Calculated properties

ZrSi in Cmmm | MACE-MPA-0 (machine-learned potential) | volume 18 Å³ per atom [expt.: ZrSi (Cmcm): volume = 17.49 Å³/atom (diffraction)]